First-principles data

corundum-type In2O3 (space group R-3c); PBEsol0; theoretical largest gap near E_F 3.328 eV; theoretical energy of the lowest unoccupied state relative to the highest occupied state 3.328 eV [measured: band gap = 3.0 eV (corundum type, approximate)]
Ga2CS (space group #160), neutral vacancy on the gallium sublattice (3-fold site), 28-atom simulation cell; DFT (LDA); theoretical largest gap near E_F 0.288 eV; theoretical energy of the lowest unoccupied state relative to the highest occupied state 0.000 eV
GaAl5N6 (space group #156), germanium substituting for gallium, on 1 of 4 sublattice sites; DFT (r2SCAN); theoretical largest gap near E_F 3.690 eV; theoretical energy of the lowest unoccupied state relative to the highest occupied state 0.000 eV
theta-Al2O3; HSE06@PBE; theoretical largest gap near E_F 6.241 eV; theoretical energy of the lowest unoccupied state relative to the highest occupied state 6.241 eV [measured: band gap = 7.4 eV (θ)]
SiP2 (space group #55); PBEsol+D3; theoretical largest gap near E_F 0.508 eV; theoretical energy of the lowest unoccupied state relative to the highest occupied state 0.508 eV [measured: optical gap = 1.89 eV (300 K, optical absorption)]
Ge5SiN8 (space group #6), indium substituting for germanium (site 3 of 5), 20% In doping; DFT (r2SCAN); theoretical largest gap near E_F 1.658 eV; theoretical energy of the lowest unoccupied state relative to the highest occupied state 0.000 eV
gamma-WO3; hybrid DFT (HSE06); theoretical largest gap near E_F 2.807 eV; theoretical energy of the lowest unoccupied state relative to the highest occupied state 2.807 eV [measured: band gap = 2.8 eV (approximate)]
Al2PAs (space group #156), neutral vacancy on the arsenic sublattice (site 3 of 3), 48-atom simulation cell; hybrid DFT (HSE06); theoretical largest gap near E_F 0.673 eV; theoretical energy of the lowest unoccupied state relative to the highest occupied state 0.000 eV
YLuSi2O7 (space group #5), nitrogen substituting for oxygen (site 3 of 4), 14.3% N doping; HSE06@PBE; theoretical largest gap near E_F 3.095 eV; theoretical energy of the lowest unoccupied state relative to the highest occupied state 2.260 eV; cell spin magnetic moment 1 μB; maximum spin magnetic moment on a single atom 0.265 μB
RbBr (space group #71), calcium substituting for rubidium, +3% biaxial strain in the (110) plane, 1/16 doping; HSEsol; theoretical largest gap near E_F 4.688 eV; theoretical energy of the lowest unoccupied state relative to the highest occupied state 0.000 eV; cell spin magnetic moment 0.968 μB; maximum spin magnetic moment on a single atom 0.017 μB [measured: undoped RbBr (rocksalt, Fm-3m): band gap = 7.4 eV]
SrIn2P2 (space group #194), lanthanum substituting for strontium, on 1 of 6 sublattice sites; DFT-PBE (remark: doubtful: the moment doesn't fit the electron count, so bands are partly filled on this k-mesh); theoretical largest gap near E_F 0.238 eV; theoretical energy of the lowest unoccupied state relative to the highest occupied state 0.000 eV
Mg2GeSiO6 (space group #146); HSE06@PBE; theoretical largest gap near E_F 6.463 eV; theoretical energy of the lowest unoccupied state relative to the highest occupied state 6.463 eV